Computed values

r²SCAN run on C16H19NO3S in P1 finished: electronic band gap at the r2SCAN level without SOC = 2.71 eV
r²SCAN run on Ac1 Ba1 Li1 O3 in Cmcm finished: electronic band gap at the r2SCAN level without SOC = 3.39 eV
r²SCAN run on Bi1 C2 O6 Tl1 in C2/c finished: electronic band gap at the r2SCAN level without SOC = 4.26 eV
r²SCAN run on C9H10N4O3 in P-1 finished: electronic band gap at the r2SCAN level without SOC = 3.65 eV
r²SCAN run on Ac1 B1 Ba1 S4 in P2_1/m finished: electronic band gap at the r2SCAN level without SOC = 2.94 eV
r²SCAN run on Ag2 As1 S4 Tl1 in I222 finished: electronic band gap at the r2SCAN level without SOC = 0.95 eV
r²SCAN run on Cd1 Cs1 Na1 S2 in I-4m2 finished: electronic band gap at the r2SCAN level without SOC = 2.26 eV
r²SCAN run on C4H10CdCl4F6N2 in C2/c finished: electronic band gap at the r2SCAN level without SOC = 4.41 eV
r²SCAN run on alumotantite (AlTaO4) finished: electronic band gap at the r2SCAN level without SOC = 3.90 eV
r²SCAN run on Bi1 Cu1 O8 W2 in P-1 finished: electronic band gap at the r2SCAN level without SOC = 1.35 eV; vs experimental value: smallest direct gap 1.95 eV (triclinic, powder, UV-vis absorption)
r²SCAN run on Ac1 K3 O6 Y2 in C2/m finished: electronic band gap at the r2SCAN level without SOC = 4.09 eV
r²SCAN run on C8H7ClO in P212121 finished: electronic band gap at the r2SCAN level without SOC = 3.00 eV
r²SCAN run on F6 Ge1 Tl2 in P-3m1 finished: electronic band gap at the r2SCAN level without SOC = 5.31 eV
r²SCAN run on NaLiMoO4 in Cmcm finished: electronic band gap at the r2SCAN level without SOC = 4.65 eV
r²SCAN run on Cl6 Ge1 Li2 Mg1 in R3 finished: electronic band gap at the r2SCAN level without SOC = 4.28 eV
r²SCAN run on C16H16N2O2S2 in C2/c finished: electronic band gap at the r2SCAN level without SOC = 3.94 eV
r²SCAN run on Au1 O4 Sb1 in C2/c finished: electronic band gap at the r2SCAN level without SOC = 2.43 eV
r²SCAN run on Pb(N3)Cl in P21/m finished: electronic band gap at the r2SCAN level without SOC = 3.24 eV
r²SCAN run on K2PbSc2O6 in C2/m finished: electronic band gap at the r2SCAN level without SOC = 2.91 eV
r²SCAN run on Au2 Cd1 F12 in C2/c finished: electronic band gap at the r2SCAN level without SOC = 2.55 eV
r²SCAN run on CaHfO3 in P4/mbm finished: electronic band gap at the r2SCAN level without SOC = 4.18 eV
r²SCAN run on C25H20Cl4O8S4Si in I-4 finished: electronic band gap at the r2SCAN level without SOC = 3.04 eV
r²SCAN run on C10H10CdCl4N2 in C2/c finished: electronic band gap at the r2SCAN level without SOC = 2.11 eV
r²SCAN run on Bi4 O9 Zn1 in P2/c finished: electronic band gap at the r2SCAN level without SOC = 1.65 eV